DFT results

formula & symmetry & case & observed & method & result \\
\hline
Cd3HgSTe2Se & #8 & neutral Se monovacancy (VSe), calculated in a cell of 32 atoms & - & PBEsol & calculated largest spacing between adjacent energy levels near the Fermi level 0.657 eV; calculated energy gap between occupied and unoccupied states 0.657 eV \\
Ga2Al3As5 & #8 & - & - & HSE06 & calculated largest spacing between adjacent energy levels near the Fermi level 1.902 eV; calculated energy gap between occupied and unoccupied states 1.902 eV \\
GeSiO4 & #9 & - & - & HSE03 & calculated largest spacing between adjacent energy levels near the Fermi level 5.784 eV; calculated energy gap between occupied and unoccupied states 5.784 eV \\
sinoite (disilicon dinitride oxide) & - & Ga-for-Si substitution (GaSi), x_Ga = 8.33% & - & PBEsol & calculated largest spacing between adjacent energy levels near the Fermi level 4.700 eV; calculated energy gap between occupied and unoccupied states 0.000 eV \\
zinc-blende SiGe & - & Bi-for-Si substitution (BiSi), 1 out of 16 & Si0.5Ge0.5 (alloy, amorphous): optical gap 1.45 eV (film, hydrogenated a-Si,Ge:H, about 50 at.% Ge, glow discharge, Tauc plot) & GFN1-xTB (tight binding) & calculated largest spacing between adjacent energy levels near the Fermi level 0.441 eV; calculated energy gap between occupied and unoccupied states 0.000 eV \\
NaLiTa2O6 & R3 & Ti substituting for Ta (site 2 of 2), 1 in 8 & - & PBEsol & calculated largest spacing between adjacent energy levels near the Fermi level 3.073 eV; calculated energy gap between occupied and unoccupied states 0.000 eV \\
CsNiCl3 (cesium nickel chloride) & #194 & - & optical gap 3.51 eV (powder, diffuse reflectance) & AM05 & calculated largest spacing between adjacent energy levels near the Fermi level 3.071 eV; calculated energy gap between occupied and unoccupied states 0.807 eV \\
In2GaP3 & #156 & Zn-for-In substitution (ZnIn) (site 2 of 2), 1 out of 8 & - & PBEsol & calculated largest spacing between adjacent energy levels near the Fermi level 0.642 eV; calculated energy gap between occupied and unoccupied states 0.000 eV \\
CdI2-type tin diselenide & - & - & band gap 1.0 eV (n-type) & PBE0@PBE & calculated largest spacing between adjacent energy levels near the Fermi level 1.749 eV; calculated energy gap between occupied and unoccupied states 1.749 eV \\
Al3SbAs2 & P3m1 & - & - & HSE03 & calculated largest spacing between adjacent energy levels near the Fermi level 1.265 eV; calculated energy gap between occupied and unoccupied states 1.265 eV \\
Ba2S3 & #109 & - & - & PBE & calculated largest spacing between adjacent energy levels near the Fermi level 1.606 eV; calculated energy gap between occupied and unoccupied states 1.606 eV \\
α-lithium iodate & - & - & band gap 4.43 eV (experimental indirect gap at room temperature) & HSE06 & calculated largest spacing between adjacent energy levels near the Fermi level 5.003 eV; calculated energy gap between occupied and unoccupied states 5.003 eV \\
magnesite (magnesium carbonate) & #167 & - & - & HSE06@PBE & calculated largest spacing between adjacent energy levels near the Fermi level 7.247 eV; calculated energy gap between occupied and unoccupied states 7.247 eV \\
InAlN2 & #156 & - & Al0.5In0.5N (alloy, wurtzite, P63mc): optical gap 2.56 eV (film, sputtered on sapphire, degenerate n-type 10^20-10^21 cm-3, Burstein-Moss shifted) & LDA & calculated largest spacing between adjacent energy levels near the Fermi level 0.615 eV; calculated energy gap between occupied and unoccupied states 0.615 eV \\
InGaSe2 & #164 & at a (0001) biaxial strain of -1.2% & - & LDA & calculated largest spacing between adjacent energy levels near the Fermi level 0.440 eV; calculated energy gap between occupied and unoccupied states 0.440 eV \\
HfSnSe4 & P-3m1 & I substituting for Se (next to 3 Hf), 1 in 16 & - & WC & calculated largest spacing between adjacent energy levels near the Fermi level 0.473 eV; calculated energy gap between occupied and unoccupied states 0.000 eV \\
Ba2SnTiO6 & Fm-3m & In substituting for Sn, 1 in 4 & - & PBEsol & calculated largest spacing between adjacent energy levels near the Fermi level 2.782 eV; calculated energy gap between occupied and unoccupied states 0.000 eV \\
Ba2LaTaO6 & #6 & neutral Ta self-interstitial (Ta(i)), calculated in a cell of 30 atoms & - & HSEsol & calculated largest spacing between adjacent energy levels near the Fermi level 1.628 eV; calculated energy gap between occupied and unoccupied states 1.196 eV; total magnetic moment per cell 1 Bohr magnetons; max. atomic spin moment ms 0.442 Bohr magnetons \\
SbSeI (antimony selenoiodide) & #62 & Te-for-I substitution (TeI), x_Te = 25% & undoped SbSeI (Pnma): band gap 1.66 eV & PBE+D3 & calculated largest spacing between adjacent energy levels near the Fermi level 1.000 eV; calculated energy gap between occupied and unoccupied states 0.000 eV \\
InGaAl2O6 & #8 & - & - & HSE06@PBE & calculated largest spacing between adjacent energy levels near the Fermi level 4.483 eV; calculated energy gap between occupied and unoccupied states 4.483 eV \\
cubic Li3Bi & Fm-3m & - & band gap 0.7 eV (thermal gap) & HSEsol & calculated largest spacing between adjacent energy levels near the Fermi level 0.822 eV; calculated energy gap between occupied and unoccupied states 0.822 eV \\
Li2ZnOSe & P4/mmm & - & - & r2SCAN & calculated largest spacing between adjacent energy levels near the Fermi level 0.732 eV; calculated energy gap between occupied and unoccupied states 0.732 eV \\
Ge5Si3 & #160 & Al-for-Si substitution (AlSi) (site 1 of 3), 1 out of 12 & - & PBE & calculated largest spacing between adjacent energy levels near the Fermi level 0.375 eV; calculated energy gap between occupied and unoccupied states 0.000 eV \\
Cd4SeTe3 & #25 & Sb-for-Se substitution (SbSe), 1 out of 4 & - & PBEsol & calculated largest spacing between adjacent energy levels near the Fermi level 0.365 eV; calculated energy gap between occupied and unoccupied states 0.000 eV \\